Calculated properties

SrLi2Ag in Cmcm by PET-OMat-S (machine-learned potential) -> formation energy -0.17 eV/atom
AlGeTe$_3$ in P$\bar{3}$1m by PET-OMAD-S (machine-learned potential) (remark: doubtful: it includes the strain energy of another functional's geometry) -> formation energy -0.22 eV/atom
Ta$_2$Pt$_3$ in Cmcm by SOGGA -> formation energy -0.66 eV/atom
Y4Ga5Ge in C2/m by DFT (r2SCAN) -> formation energy -0.67 eV/atom
YScN$_2$ in R$\bar{3}$m by TPSS -> formation energy -1.88 eV/atom
Mn4Pt2LiCu in C222 by BEEF-vdW (remark: doubtful: it includes the strain energy of another functional's geometry) -> formation energy -0.27 eV/atom
HfTaGe in I4/mmm by r2SCAN-L -> formation energy -0.55 eV/atom
CoNi$_3$Cu$_2$ in P$\bar{3}$m1 by r2SCAN+rVV10 -> formation energy 0.05 eV/atom
Hf$_5$Ga$_3$ in P4/mmm by DFT (r2SCAN) -> formation energy -0.36 eV/atom [experiment: Hf5Ga3 (P63/mcm): formation enthalpy = -363.2 kJ/mol, or -0.4705 eV/atom (298 K, direct synthesis calorimetry)]
Fe$_5$PtNi$_6$ in Cmmm by DFT (PBEsol) -> formation energy -0.07 eV/atom
tungsten carbide in P6$_3$/mmc by hybrid DFT (HSE06) (remark: doubtful: it includes the strain energy of another functional's geometry) -> formation energy 0.06 eV/atom [experiment: WC (hexagonal, P-6m2): formation enthalpy = -0.212 eV/atom]
ordered CrS$_{1.5}$Se$_{0.5}$ in P3m1 by rev-vdW-DF2 -> formation energy -0.73 eV/atom
CaCu2Al in R-3m by MACE-MPA-0 (machine-learned potential) -> formation energy -0.26 eV/atom
Co$_2$Ag in I4/mmm by DFT (LDA) (remark: doubtful: it includes the strain energy of another functional's geometry) -> formation energy 0.29 eV/atom
In$_5$BiSe$_9$ in Cm by r2SCAN+D3(BJ) -> formation energy -0.63 eV/atom
Be3HgS4 in P-43m by hybrid DFT (HSE06) -> formation energy -0.82 eV/atom
TiSnS$_2$Te$_2$ in P$\bar{3}$m1 by r2SCAN+rVV10 -> formation energy -0.70 eV/atom
Mo$_2$CdC in R3m by PET-OMAD-S (machine-learned potential) -> formation energy 0.00 eV/atom
Ca2LuAgTe4 in P2/m by DFT (r2SCAN) -> formation energy -1.40 eV/atom
Ge3Sn5 in Fmm2 by hybrid DFT (HSE06) (remark: doubtful: it includes the strain energy of another functional's geometry) -> formation energy 0.05 eV/atom
V$_2$Ir$_3$Zn in P4/mmm by PET-OMAD-S (machine-learned potential) -> formation energy -0.43 eV/atom
NbAg in P4/mmm by DFT (LDA) -> formation energy 0.21 eV/atom
CsPbSiO$_3$F in P$\bar{6}$m2 by LAK (remark: doubtful: it includes the strain energy of another functional's geometry) -> formation energy -2.30 eV/atom
Rb$_2$NaTa$_3$Se$_9$ in P$\bar{3}$m1 by MS2 (remark: doubtful: it includes the strain energy of another functional's geometry) -> formation energy -0.71 eV/atom
ZrNb$_2$MoGe$_4$ in R$\bar{3}$m by DFT (PBEsol) -> formation energy -0.24 eV/atom
Si$_2$Ge$_3$C in P3m1 by DFT (r2SCAN) -> formation energy 0.40 eV/atom
TaTi$_2$SiC$_4$ in P3m1 by PET-OMat-S (machine-learned potential) -> formation energy -0.11 eV/atom
MgY$_2$GaO in P4/mmm by DFT (LDA) -> formation energy -1.49 eV/atom
Ni5Au3In4 in P3m1 by DFT (PBEsol) -> formation energy -0.05 eV/atom
Sc$_5$Ag$_4$Sn in P4/mmm by DFT (LDA) (remark: doubtful: it includes the strain energy of another functional's geometry) -> formation energy -0.37 eV/atom
antimony selenobromide in P3m1, P3m1-ordered, unlike-pair fraction 38% by rev-vdW-DF2 -> formation energy -0.54 eV/atom
Zr$_4$MoGa in P4/mcc by DFT (r2SCAN) -> formation energy -0.20 eV/atom